Calculated properties

Compound  Space group  System  Method  Remark  Calculated energy gap [eV]  experimental value
ZrSnO4 (zirconium tin oxide)  P-3m1, No. 164  -  GW (G0W0@PBE)  -  3.58  -
Th2Cu intermetallic  I4/mcm, No. 140  on the lattice of Th2Au  r²SCAN  -  0.00  unstrained Th2Cu (I4/mcm): band gap = 0 eV (a metal, no gap)
La2NiO4 (lanthanum nickel oxide)  Fmmm, No. 69  -  vdW-DF-cx  doubtful: the gap is so narrow that the bands may be crossed or inverted  0.08  La2NiO4 (Cmce): band gap = 4.0 eV (charge-transfer gap from optical and X-ray absorption spectra)
ordered Na0.5Li0.5YS2  P1, No. 1  P1 order  mBJ  -  2.30  -
ferrotapiolite (iron(II) tantalate)  -  spins ferromagnetic  PBEsol  -  0.00  -
SnHfS2Se2  -  sheet  HSE06  doubtful: the step to a band edge, which was taken from another method's bands, may not hold here  0.31  -
NbMo3S7Se  P3m1  -0.5% biaxial strain in the (0001) plane  rev-vdW-DF2  -  0.00  -
GeSnO3  Amm2, No. 38  -  HSE06@PBE  -  2.04  -
Ba2YGaTe5 (barium yttrium gallium telluride)  Cmc21, No. 36  -  HSE06@PBE  -  0.92  band gap = 1.08 eV (powder, diffuse reflectance)
CoNiCu2 intermetallic  Pmm2, No. 25  +0.5% uniaxial strain along [001]  r²SCAN  -  0.00  -
monoclinic lithium metazirconate  C2/c, No. 15  -1.5% biaxial strain in the (001) plane  HSE06@PBE  -  5.82  unstrained Li2ZrO3 (C2/c): smallest direct gap = 5.5 eV (powder, UV-vis diffuse reflectance)
TaW intermetallic  Cmmm, No. 65  -2.25% uniaxial strain along [001], other dimensions held  PBEsol  -  0.00  -
Ru5Ni intermetallic  P-6m2, No. 187  -  r²SCAN  -  0.00  -
ScBP2  P-3m1  -  r²SCAN  -  0.00  -
ordered HfGe0.5Si0.5O4  I-4, No. 82  -  PBE0@PBE  -  7.32  -
Cd3S2Se  P3m1, No. 156  -  GW (G0W0@LDA)  -  1.22  -